First-principles data

- Au3CuSn4 (space group P-3m1), +2.4% [1-100] uniaxial strain: DFT-PBEsol lattice parameter a 4.339 angstrom, lattice parameter c 10.80 angstrom, ρ 10.87 g/cm3, average nearest-neighbor distance ⟨dNN⟩ 2.720 angstrom, minimum first-shell distance around Cu 2.584 angstrom, largest Cu–ligand distance in the first coordination shell 2.767 angstrom
- colquiriite lithium calcium aluminum fluoride: MACE-MPA-0 (machine-learned potential) volume per atom 12.2 Å³ per atom; vs lab value: volume 11.63 Å³/atom (diffraction)